Computed values

HfO2 (Pca21)
functional: PET-OMat-S (machine-learned potential)
volume: 11.3 Å³/atom
measured: HfO2 (P21/c): volume = 11.53 Å³/atom (diffraction)

SrPbTi₂O₆ (I-42m), P = 16 GPa
functional: PBE+U
computed band gap: 2.08 eV
measured: Pb0.5Sr0.5TiO3 (alloy): optical gap = 3.55 eV (film)

hcp Cu (P63/mmc)
functional: DFT-PBE
density: 8.787 g/cm³
mean distance to the nearest neighbour: 2.570 Å
lattice constant a: 2.571 Å
lattice constant c: 4.195 Å
shortest distance from Cu to another atom: 2.570 Å
measured: Cu (Fm-3m): density = 8.93 g/cm³ (wire)

Na₂TiCl₆ (Fm-3m)
functional: DFT-PBE
mean electronic relative permittivity: 3.763
long-wavelength refractive index (mean over directions): 1.940
birefringence (extraordinary less ordinary index): 0.000

SrBaZr2O6 (Pmm2)
functional: DFT-PBEsol
energy of formation: -3.57 eV/atom

PbBeS₂ (P3m1)
functional: DFT-PBEsol
remark: doubtful
hole mass (harmonic mean over directions): 0.541 m_e

KLiH₂S₂ (P-4m2), P = 16 GPa
functional: PET-OMAD-S (machine-learned potential)
volume: 12.6 Å³/atom

Mo₄Te₇S (Cm)
functional: rev-vdW-DF2
computed band gap: 0.54 eV

CdZnO₂ (P3m1), under biaxial strain of +2% in the (0001) plane
functional: PET-OMat-S (machine-learned potential)
remark: without LO-TO splitting
top optical phonon: 492 cm-1

4H-ZnS (P6₃mc), under biaxial strain of +3% in the (0001) plane
functional: CHGNet 0.3.0+D3(BJ) (machine-learned potential)
energy relative to the unstrained cell: 14.24 meV/atom
mean in-plane stress, positive in tension: 3.757 GPa

In5Sb3Bi2 (R3m)
functional: PET-OMat-S (machine-learned potential)
bulk modulus: 34 GPa

Ti₄Pt₃NiGe₄ (R3m), ε_biax = +3% in the (0001) plane, all other strains zero
functional: DFT-PBEsol
computed band gap: 0.72 eV